{"compound": "wurtzite GaP", "space_group": "P63mc", "method": "PBEsol+D3(BJ)", "volume per atom [Å^3/atom]": 20.0, "experiment": "GaP (F-43m): volume = 20.24 Å³/atom (diffraction)"}
{"compound": "NbMoN2", "space_group": "P-3m1, No. 164", "system": "under 15 GPa", "method": "r2SCAN meta-GGA", "volume per atom [Å^3/atom]": 10.0}
{"compound": "HfZrO4", "space_group": "R-3m", "method": "DFT (PBEsol)", "volume per atom [Å^3/atom]": 10.7}
{"compound": "skutterudite LaRu4P12", "system": "ε_[001] = +0.5%, uniaxial", "method": "PET-MAD-S 1.6 (machine-learned potential)", "volume per atom [Å^3/atom]": 15.7}